Computed values

Ba4Ni9In13 (space group P-6m2); PBE; a: 12.21 Å; c: 4.453 Å
θ-TaN (space group P-6m2); PBE; a: 2.950 Å; c: 2.898 Å; crystallographic density Dx: 14.82 g/cm³; average nearest-neighbour interatomic distance: 2.236 Å [lab value: a = 2.938, c = 2.883 Å (diffraction); TaN (hexagonal): density = 13.7 g/cm³ (298 K)]
Cd4HgSe5 (space group P3m1), +2.4% biaxial strain in the (0001) plane; r2SCAN; a: 4.456 Å; c: 34.71 Å; crystallographic density Dx: 5.815 g/cm³; average nearest-neighbour interatomic distance: 2.679 Å; shortest center-to-vertex distance in the Se coordination polyhedron: 2.674 Å; first-shell Se bond distance (max.): 2.703 Å
rhombohedral YFe3 (space group R-3m, #166); PBE; a: 5.089 Å; c: 24.26 Å; crystallographic density Dx: 7.043 g/cm³; average nearest-neighbour interatomic distance: 2.577 Å; shortest center-to-vertex distance in the Fe coordination polyhedron: 2.446 Å; first-shell Fe bond distance (max.): 2.552 Å [lab value: a = 5.133, c = 24.6 Å (PuNi3 type)]
monoclinic GeSi3O8 (space group C2, #5), +2.4% biaxial strain in the (001) plane; r2SCAN; a: 7.238 Å; b-axis length: 7.232 Å; c: 6.961 Å; crystallographic density Dx: 2.597 g/cm³; average nearest-neighbour interatomic distance: 1.625 Å; shortest center-to-vertex distance in the O coordination polyhedron: 1.611 Å
tetragonal InGaN2 (space group P-4m2, #115), -0.5% biaxial strain in the (001) plane; PBEsol; a: 3.320 Å; c: 4.810 Å; crystallographic density Dx: 6.656 g/cm³; average nearest-neighbour interatomic distance: 2.011 Å; shortest center-to-vertex distance in the N coordination polyhedron: 1.970 Å; first-shell N bond distance (max.): 2.137 Å
WSn3S8 (space group R-3m), -2.4% biaxial strain in the (0001) plane; PBE; a: 7.326 Å; c: 18.03 Å; crystallographic density Dx: 4.735 g/cm³; average nearest-neighbour interatomic distance: 2.499 Å; shortest center-to-vertex distance in the W coordination polyhedron: 2.423 Å; first-shell W bond distance (max.): 2.423 Å
CrB-type HfAl (space group Cmcm, #63), at 20 GPa; r2SCAN; a: 3.089 Å; b-axis length: 10.40 Å; c: 4.112 Å; crystallographic density Dx: 10.33 g/cm³; average nearest-neighbour interatomic distance: 2.630 Å; shortest center-to-vertex distance in the Hf coordination polyhedron: 2.749 Å [lab value: HfAl (Cmcm): a = 3.253, b = 10.831, c = 4.282 Å (quoted from Edshammar, on the paper's own axes); HfAl (Cmcm) at ambient pressure: density = 9.042 g/cm³ (X-ray)]
hexagonal HfTiN2 (space group P-6m2, #187), -1% uniaxial strain along [1-100]; PBEsol; a: 3.009 Å; c: 5.232 Å; crystallographic density Dx: 10.23 g/cm³; average nearest-neighbour interatomic distance: 2.153 Å; shortest center-to-vertex distance in the Hf coordination polyhedron: 2.204 Å; first-shell Hf bond distance (max.): 2.215 Å
cryolite-type sodium hexafluoroscandate, +1% biaxial strain in the (001) plane; PBEsol; a: 5.628 Å; b-axis length: 5.870 Å; c: 9.718 Å; crystallographic density Dx: 2.853 g/cm³; average nearest-neighbour interatomic distance: 2.100 Å; shortest center-to-vertex distance in the Sc coordination polyhedron: 2.012 Å [lab value: Na3ScF6 (P21/c): a = 5.595 Å (single crystal, single-crystal X-ray diffraction, on the paper's own axes); unstrained Na3ScF6 (β, P21/c): density = 2.87 g/cm³ (X-ray density, X-ray diffraction)]
monoclinic Ga2NP (space group Pm, #6), +1% biaxial strain in the (100) plane; PBEsol; a: 6.034 Å; b-axis length: 3.541 Å; c: 11.71 Å; crystallographic density Dx: 4.897 g/cm³; average nearest-neighbour interatomic distance: 2.084 Å; shortest center-to-vertex distance in the N coordination polyhedron: 1.956 Å
InAuO (space group Cmme), at 6 GPa; r2SCAN; a: 6.045 Å; b-axis length: 8.581 Å; c: 4.187 Å; crystallographic density Dx: 10.02 g/cm³; average nearest-neighbour interatomic distance: 2.105 Å; shortest center-to-vertex distance in the In coordination polyhedron: 2.273 Å
trigonal Ti2CN (space group P-3m1, #164), +2.25% uniaxial strain along [0001]; PBE; a: 2.979 Å; c: 5.256 Å; crystallographic density Dx: 5.005 g/cm³; average nearest-neighbour interatomic distance: 2.158 Å; shortest center-to-vertex distance in the N coordination polyhedron: 2.177 Å; first-shell N bond distance (max.): 2.177 Å
NiClBr, sheet; PBEsol; a: 3.513 Å; average nearest-neighbour interatomic distance: 2.413 Å; separation of the outermost nuclei along the surface normal: 2.671 Å
trigonal Ta2WMoP4 (space group P3m1, #156); r2SCAN; a: 3.276 Å; c: 13.00 Å; crystallographic density Dx: 10.52 g/cm³; average nearest-neighbour interatomic distance: 2.486 Å
rhombohedral HgPSe2 (space group R-3m, #166); PBE; a: 3.868 Å; c: 20.70 Å; crystallographic density Dx: 7.234 g/cm³; average nearest-neighbour interatomic distance: 2.744 Å; shortest center-to-vertex distance in the P coordination polyhedron: 2.656 Å; first-shell P bond distance (max.): 2.656 Å
monoclinic MgPb3V2O9 (space group Cm, #8); PBE+U; a: 5.539 Å; b-axis length: 16.05 Å; c: 5.253 Å; lattice angle β of the conventional cell: 94.90 degrees
Bi2Se3 (bismuth(III) selenide), free-standing 2D crystal; PBE; a: 4.185 Å; average nearest-neighbour interatomic distance: 2.923 Å; separation of the outermost nuclei along the surface normal: 7.030 Å
NaGaSi2O6 clinopyroxene, +2.25% uniaxial strain along [010]; PBE; a: 9.683 Å; b-axis length: 9.029 Å; c: 5.323 Å; crystallographic density Dx: 3.679 g/cm³; average nearest-neighbour interatomic distance: 1.743 Å; shortest center-to-vertex distance in the Ga coordination polyhedron: 1.956 Å [lab value: NaGaSi2O6 (clinopyroxene (beta, low-density form), C2/c): a = 9.544, b = 8.685, c = 5.266 Å (single crystal, 110 K, single-crystal XRD, on the paper's own axes)]
tetragonal MoWO6 (space group P4mm, #99), +1.2% biaxial strain in the (110) plane; PBEsol; a: 5.330 Å; c: 4.011 Å; crystallographic density Dx: 5.476 g/cm³; shortest center-to-vertex distance in the Mo coordination polyhedron: 1.715 Å; lattice strain perpendicular to the (110) planes: -0.195 %
tetragonal In2PAs (space group P-4m2, #115), -1% biaxial strain in the (110) plane; PBE; a: 4.299 Å; c: 6.010 Å; crystallographic density Dx: 5.018 g/cm³; average nearest-neighbour interatomic distance: 2.608 Å; shortest center-to-vertex distance in the P coordination polyhedron: 2.593 Å; first-shell P bond distance (max.): 2.593 Å
NaLaTi2O6 (space group Pmm2), at 2.5 GPa; LDA; a: 3.802 Å; b-axis length: 7.709 Å; c: 3.802 Å; crystallographic density Dx: 5.269 g/cm³; average nearest-neighbour interatomic distance: 2.051 Å; shortest center-to-vertex distance in the O coordination polyhedron: 1.856 Å
hcp cadmium metal; PBEsol (remark: doubtful: the k-mesh, or the interpolation on it, may be too coarse); a: 2.955 Å; c: 5.461 Å; crystallographic density Dx: 9.038 g/cm³; average nearest-neighbour interatomic distance: 2.955 Å [lab value: a = 2.979, c = 5.616 Å (hcp, polycrystal, 298 K, powder x-ray diffraction), density = 8.65 g/cm³ (distorted hexagonal)]
Sb2CO5 (space group Imm2); PBE+D3(BJ); a: 3.430 Å; b-axis length: 4.514 Å; c: 13.47 Å; crystallographic density Dx: 5.342 g/cm³; average nearest-neighbour interatomic distance: 1.728 Å; shortest center-to-vertex distance in the C coordination polyhedron: 1.282 Å
α-cristobalite-like carbon dioxide (space group P41212, #92), at 4 GPa; PBEsol; a: 3.988 Å; c: 5.503 Å; crystallographic density Dx: 3.340 g/cm³; average nearest-neighbour interatomic distance: 1.367 Å; average C-site bond length (4 nearest neighbors): 1.388 Å [lab value: CO2 (solid, Pa-3) at ambient pressure: density = 1.56 g/cm³ (solid)]
orthorhombic LuAlGeO5 (space group Amm2, #38), at 6 GPa; r2SCAN; a: 9.679 Å; b-axis length: 3.816 Å; c: 9.975 Å; crystallographic density Dx: 6.393 g/cm³; average nearest-neighbour interatomic distance: 1.890 Å; average Ge-site bond length (6 nearest neighbors): 1.909 Å
orthorhombic LiCuNiO2 (space group Pnma, #62); PBE+U; a: 5.784 Å; b-axis length: 2.920 Å; c: 12.42 Å
berlinite aluminium phosphate, at 20 GPa; PBE; a: 4.426 Å; c: 10.51 Å; crystallographic density Dx: 3.407 g/cm³; average nearest-neighbour interatomic distance: 1.571 Å; shortest center-to-vertex distance in the O coordination polyhedron: 1.538 Å; first-shell O bond distance (max.): 1.541 Å [lab value: AlPO4 (C8, quartz type, P3121) at ambient pressure: a = 4.92, c = 10.91 Å (form stable below 800 C); AlPO4 (trigonal, P3121) at ambient pressure: density = 2.566 g/cm³ (293 K)]
CoNi2Si6 (space group Immm), -1% uniaxial strain along [100]; PBEsol; a: 3.742 Å; b-axis length: 5.379 Å; c: 11.32 Å; crystallographic density Dx: 5.026 g/cm³; average nearest-neighbour interatomic distance: 2.299 Å; shortest center-to-vertex distance in the Si coordination polyhedron: 2.295 Å
orthorhombic Li2VOF4 (space group Cmcm, #63); PBE+U; a: 3.625 Å; b-axis length: 10.34 Å; c: 10.20 Å
orthorhombic CuSn2 (space group Amm2, #38), at 1.5 GPa; PBEsol; a: 4.038 Å; b-axis length: 3.317 Å; c: 19.33 Å; crystallographic density Dx: 7.721 g/cm³; average nearest-neighbour interatomic distance: 2.768 Å; first-shell ⟨d⟩ at the Sn site: 3.068 Å
rhombohedral SrMgOS (space group R3m, #160), at 4 GPa; PBE; a: 3.645 Å; c: 17.85 Å; crystallographic density Dx: 3.880 g/cm³; average nearest-neighbour interatomic distance: 2.477 Å